Calculated properties

compound & space group & experiment & method & result \\
\hline
K$_2$ScGaF$_6$ & Fm$\bar{3}$m & - & HSE06 & calculated band gap 5.09 eV \\
CaPbCr$_2$O$_8$ & P$\bar{3}$m1 & - & r2SCAN & r2SCAN gap without the coupling 2.59 eV \\
Rb$_3$Mn$_2$Cl$_2$F$_5$ & I4/mmm & - & r2SCAN+U shifted to the HSE06 gap & refractive index at 589 nm (across c) 1.57; refractive index at 589 nm (along c) 1.60 \\
InTe & P-6m2 & InTe (I4/mcm): bulk modulus = 28.7 GPa (high-pressure diffraction); InTe (tetragonal, I4/mcm): density = 6.29 g/cm³ & r2SCAN+rVV10 & shear modulus 13.3 GPa; Young's modulus 33.5 GPa; Poisson ratio 0.26; density 5.63 g/cm³; hydrostatic bulk modulus 21.2 GPa; universal anisotropy index 0.87 \\
PbTh(PO$_4$)$_2$ & P$\bar{1}$ & - & r2SCAN shifted to the HSE06 gap & refractive index at long wavelengths 1.87; electronic permittivity 3.48; refractive index at 589 nm 1.89; birefringence at long wavelengths 0.038; birefringence at 589 nm 0.040; Abbe number 52 \\
Ga$_2$V$_2$O$_7$ & C2/c & - & HSE06 & calculated band gap 2.41 eV \\
Cs$_3$La$_2$DyS$_6$ & C2/m & - & r2SCAN+rVV10 & hole mass (along a) 1.2 m_e; hole mass (along b) 1.2 m_e; hole mass (normal to the ab plane) 3.3 m_e \\
Li$_2$Ba$_2$ThSe$_5$ & C2/m & - & r2SCAN+rVV10 & shear modulus 21.5 GPa; Young's modulus 54.3 GPa; Poisson ratio 0.26; density 5.49 g/cm³; hydrostatic bulk modulus 36.6 GPa; universal anisotropy index 0.65 \\